Experiment gives SiC (P3m1) a volume of 10.34 Å³/atom (diffraction). Calculations on 21R-SiC (space group R3m) with DFT (LDA) yield an average volume per atom of 10.2 A^3/atom. Calculations on Co<sub>2</sub>NiSn<sub>6</sub> (space group P-3m1) with vdW-DF-cx yield a N(E) within ~0.2 eV of E<sub>F</sub> of 0.428 states/eV per atom. With DFT-PBEsol, we obtain for O3-NaCoO<sub>2</sub> (+2% uniaxial strain parallel to [1-100]) (remark: doubtful) a direction-averaged optical dielectric constant of 8.375 and a long-wavelength index of refraction (isotropic average) of 2.894. Calculations on BaSrFeH<sub>6</sub> (space group F-43m) with optB88-vdW yield a calculated smallest direct gap of 1.294 eV. With DFT-r2SCAN, we obtain for Li<sub>4</sub>NbNi<sub>3</sub>O<sub>8</sub> (space group R-3m) a total magnetic moment per atom of 0.31 μB per atom. With DFT-PBEsol, we obtain for HfV<sub>4</sub>C<sub>3</sub> (space group P6<sub>3</sub>/mmc) (P = 7.5 GPa) an average volume per atom of 10.6 A^3/atom. With PBE+D3(BJ), we obtain for WMoSe<sub>2</sub>Te<sub>2</sub> (space group P2<sub>1</sub>/m) (+1.5% uniaxial strain parallel to [100]) a unit cell dimension a of 6.352 angstrom, a unit cell dimension b of 3.288 angstrom, a cell parameter along the c axis of 13.19 angstrom, a ρ of 8.471 g/cm³, a nearest-neighbor distance averaged over all atoms of 2.611 angstrom and a shortest Se nearest-neighbour distance of 2.500 angstrom. With DFT-PBE, we obtain for Hf<sub>2</sub>ZrTiO<sub>8</sub> (space group P-42m) ((001)-plane biaxial strain: -3%) a conduction-band effective mass of 2.29 m_0. With DFT-PBE, we obtain for Mg<sub>3</sub>As<sub>2</sub>O<sub>8</sub> (space group P2<sub>1</sub>/c) an As-site bond length averaged over the 4 nearest neighbours of 1.720 angstrom. With DFT-PBE, we obtain for Ni<sub>2</sub>InSb (space group Pmma) (-2% uniaxial strain parallel to [001]) a d<sub>max</sub> from Ni to its first coordination shell of 2.645 angstrom and a mean ε<sub>trans</sub> of 0.708 %. With DFT (LDA), we obtain for CdZnPF (space group P-6m2) an average volume per atom of 17.7 A^3/atom. With DFT-HSE06, we obtain for a two-dimensional structure of MoO<sub>2</sub> a calculated band gap E<sub>g</sub> of 1.58 eV.